DFT results

* SnSSe (P3m1, trigonal), neutral Se-on-Sn antisite defect (next to 6 Se), 36 atoms/cell: PBE+D3(BJ) theoretical widest band gap in the vicinity of the Fermi level 0.643 eV, theoretical HOMO-LUMO energy gap ΔE_HL 0.643 eV [measured: SnSSe (alloy, P-3m1): band gap = 1.59 eV (nanostructure, diffuse reflectance)]
* AgCuAl2 (Cm, monoclinic): DFT (PBE) D(E) averaged from about 0.2 eV below to about 0.2 eV above E_F 0.326 states/eV per atom, avg. Fermi velocity v_F 9.972 10⁵ m/s
* cubic gallium nitride: DFT (PBE) theoretical widest band gap in the vicinity of the Fermi level 1.541 eV, theoretical HOMO-LUMO energy gap ΔE_HL 1.541 eV [measured: band gap = 3.23 eV (zincblende, 298 K)]
* Ga3PAsSb (P3m1, trigonal): DFT (PBEsol) (remark: doubtful) G_H 36.73 GPa, aggregate Young's modulus Y (VRH) 92.84 GPa, elastic stiffness coefficient c11 116.8 GPa, elastic stiffness coefficient c12 43.99 GPa, elastic stiffness coefficient c13 33.02 GPa, elastic stiffness coefficient c33 136.1 GPa